Calculated properties

Compound & Symmetry & System & Theory & Remark & Result & experimental value \\
\hline
lanthanum scandium oxide La3ScO6 & R3 & biaxial ε∥ = +0.8%, (0001) plane & GGA-PBEsol & - & theoretical smallest direct gap 3.772 eV & - \\
Na2HCl & R-3m & biaxial ε∥ = +2%, (0001) plane & GGA-PBEsol & - & lowest optical phonon at the zone centre (negative if imaginary) 126.0 cm⁻¹; mean electronic relative permittivity 2.845; long-wavelength refractive index (mean over directions) 1.687; birefringence (extraordinary less ordinary index) -0.039 & - \\
barium monosilicide & Cmcm & pressurized to 1 GPa & GGA-PBE & doubtful & mean Fermi velocity 3.021 10⁵ m/s & - \\
ordered Rb0.5K0.5CaF3 & Fm-3m & - & r²SCAN & - & mean electron effective mass 0.53 m_e & - \\
intermetallic Cr2Au3TlPb10 & C2 & - & GGA-PBE & - & net magnetic moment 0.00 μB/atom & - \\
beryllium magnesium mercury sulfide BeMg3Hg3S7 & R3m & biaxial ε∥ = +1.5%, (0001) plane & DFT-LDA & - & hole mass (harmonic mean over directions) 0.295 m_e; energy relative to the unstrained cell 2.730 meV/atom; mean in-plane stress, positive in tension 1.368 GPa & - \\
rhombohedral perovskite potassium niobium oxide & - & - & LDA+U & - & mean electron effective mass 0.63 m_e & - \\
copper(II) oxide & - & isolated sheet & HSE & doubtful: this k-mesh is coarse for a metal & work function 4.81 eV & - \\
Ta3SbN4O4 & Cm & - & GGA-PBEsol & - & volume 13.6 Å³/atom & - \\
NaAlAsI & Fmmm & biaxial ε∥ = +0.5%, (010) plane & revPBE+D3 & - & theoretical smallest direct gap 1.476 eV & - \\
ordered CuIn0.5Al0.5O2 & P2/m & - & LDA+U & - & mean electron effective mass 0.49 m_e & - \\
HfSnS2Se2 & - & sheet, +1.5% uniaxial strain along a shortest lattice vector & GGA-PBE & doubtful & work function 5.99 eV & - \\
AgCl & Pm-3m & - & PBE+D3(BJ) & - & mean electronic relative permittivity 6.021; long-wavelength refractive index (mean over directions) 2.454; birefringence (extraordinary less ordinary index) 0.000 & AgCl (Fm-3m): refractive index = 2 (infrared); AgCl (NaCl type, Fm-3m): electronic permittivity = 4.01 \\
ordered In0.125Ga0.875P & P3m1 & biaxially strained by +3% in the (0001) plane, cell otherwise fixed & DFT-LDA & - & hole mass (harmonic mean over directions) 0.288 m_e; mean in-plane stress, positive in tension 5.590 GPa & - \\
alpha-titanium & - & - & r²SCAN & - & volume 17.3 Å³/atom & volume = 17.66 Å³/atom (diffraction) \\
MgZnNI & R3m & - & PET-OMat-S (machine-learned potential) & - & elastic constant C11 146.2 GPa; elastic constant C12 46.68 GPa; elastic constant C13 17.22 GPa; elastic constant C33 85.38 GPa; elastic constant C44 -22.07 GPa & - \\